Calculated properties

Ag2TaSbO6 (space group #148); PBE; a-axis length 5.557 Å; lattice parameter c 13.84 Å; ρ 8.271 g cm⁻³; average nearest-neighbor distance 2.089 Å; mean bond length at the Ag site for 3-fold coordination 2.408 Å
CdI2-type MgBr2, substitutional sulfur on the bromine site (S_Br), (0001)-oriented, in-plane biaxial strain of -0.5%, 1 of 18 sites doped; PBE+D3(BJ); total magnetic moment per cell 1 μB; highest spin magnetic moment among all atomic sites 0.393 μB
Nb3W3C5 (space group #8), substitutional boron on the carbon site (B_C) (site 1 of 3), with 6.67% boron; revPBE; mean density of states in a window of roughly ±0.4 eV centred on E_F 0.416 states/eV per atom
Be3ZnS2Te2 (space group #160); HSE06; calculated min. direct gap 2.574 eV
Cs2TiCl3Br3 (space group R3m), (11-20) surface, 11.1 Å film; r2SCAN+rVV10; calculated min. direct gap 1.898 eV
WMoS4 (space group #12), 2D sheet, 2 ML; PBE0@PBE; ionisation energy 5.9 eV
TaTiSi2 (space group Cmmm), (100) surface, 3.6 Å film; PBE; average nearest-neighbor distance 2.549 Å; vertical distance between the film's topmost and bottommost nuclei 1.904 Å; smallest interatomic separation 2.548 Å
NiCuAl4 (space group P3m1), Ge substituting for Al (next to 3 Ni), 1 in 16; r2SCAN; mean density of states in a window of roughly ±0.4 eV centred on E_F 0.351 states/eV per atom
In5GaP6 (space group P31m), (10-10) surface, 12.5 Å film; PW91; ionisation energy 5.3 eV
body-centered cubic V; PBE; V/N 13 Å³/atom; vs experiment: volume 13.82 Å³/atom (diffraction)
Al5BN4P2 (space group #156), neutral aluminum vacancy defect (Vac_Al) (site 3 of 5), 36 atoms per supercell; LDA; average displacement of first-nearest-neighbor atoms away from the defect site -0.152 Å; maximum displacement of a host atom from its unrelaxed position 2.067 Å
Sc4AlN5 (space group #166), neutral scandium vacancy defect (Vac_Sc) (site 2 of 2), 40 atoms per supercell; PBE; highest spin magnetic moment among all atomic sites 0.113 μB